DFT results

TlYTe2 (space group R-3m); HSE06; calculated smallest direct band-gap energy Eg,dir 1.91 eV
Cu2BeSnTe4 (space group I-42m); HSE06; calculated smallest direct band-gap energy Eg,dir 0.41 eV
stannite-type CuZn2GaS4; HSE06; calculated smallest direct band-gap energy Eg,dir 2.69 eV
Pr2SiO4(CN2) (space group P-1); HSE06 (remark: 4f levels left out); calculated smallest direct band-gap energy Eg,dir 5.16 eV
AsSe2 (space group C2); HSE06; calculated smallest direct band-gap energy Eg,dir 1.89 eV
BaAu2SiS4 (space group I222); HSE06; calculated smallest direct band-gap energy Eg,dir 2.44 eV; calculated band gap in the presence of spin-orbit coupling 1.86 eV; volumetric mass density 5.69 g/cm^3; decomposition energy (negative if stable) 28 meV per atom
divanadium pentoxide (V2O5) (space group C2/m); r2SCAN+rVV10; calculated smallest direct band-gap energy Eg,dir 2.07 eV; vs observed: V2O5 (Pmmn): smallest direct gap 2.3 eV (powder, diffuse reflectance)
stannite Ag2ZnSiS4; HSE06; calculated smallest direct band-gap energy Eg,dir 2.48 eV; vs observed: Ag2ZnSiS4 (Pc): optical gap 3.28 eV (at an unstated temperature, by diffuse reflectance spectroscopy)
CuHg2AlTe4 (space group I-4); HSE06; calculated smallest direct band-gap energy Eg,dir 0.98 eV; calculated band gap in the presence of spin-orbit coupling 0.73 eV; volumetric mass density 6.68 g/cm^3; decomposition energy (negative if stable) 2 meV per atom
KSnSb (space group P63mc); HSE06; calculated smallest direct band-gap energy Eg,dir 0.79 eV; volumetric mass density 4.20 g/cm^3; decomposition energy (negative if stable) -37 meV per atom
NaAl5Ti2O12 (space group Pbam); HSE06; calculated smallest direct band-gap energy Eg,dir 4.50 eV
Cu2GeSeS2 (space group Imm2); HSE06; calculated smallest direct band-gap energy Eg,dir 0.69 eV
AgCrO4 (space group P-1); r2SCANh; calculated smallest direct band-gap energy Eg,dir 1.49 eV; calculated band gap in the presence of spin-orbit coupling 1.48 eV; volumetric mass density 4.39 g/cm^3; decomposition energy (negative if stable) 88 meV per atom
high-temperature barium metagermanate; HSE06; calculated smallest direct band-gap energy Eg,dir 5.55 eV
rock-salt lead polonide; HSE06; calculated smallest direct band-gap energy Eg,dir 0.65 eV
dirubidium rhodizonate (RbC3O3) (space group C2/m); r2SCAN+rVV10; calculated smallest direct band-gap energy Eg,dir 1.04 eV